Computed values

L12 LaPb3 by r2SCAN meta-GGA → formation energy per atom -0.5 eV/atom [expt.: formation enthalpy = -229 kJ/mol (give or take 0.022, at 300 K, by direct isoperibol calorimetry)]
Sr2SmNbO6 in P21/c, (111) surface by r2SCAN meta-GGA → surface energy σ 1.1 J/m2
V5B6 in Cmmm, orthorhombic, (1 0 1) facet by r2SCAN meta-GGA → electron work function 4.7 eV
ScHfVMo3C6 in P-6c2, hexagonal by r2SCAN meta-GGA → bulk modulus B0 295 GPa
Cd3ZnTe4 in I-42m, tetragonal by HSE06 hybrid DFT → theoretical band gap 1.7 eV
Ru2ZrGa in P4/mmm, tetragonal, (0 0 1) facet by r2SCAN meta-GGA → electron work function 3.8 eV
LaAlN2 in P2_1/c, monoclinic by r2SCAN meta-GGA → theoretical density 5.46 g/cm³, cohesive energy per atom 5.81 eV/atom
YAlO3 (yttrium orthoaluminate) in P6_3cm, hexagonal by r2SCAN meta-GGA → cell volume per atom 12 Å³ per atom [expt.: YAlO3 (P63/mmc): volume = 12.34 Å³/atom (diffraction)]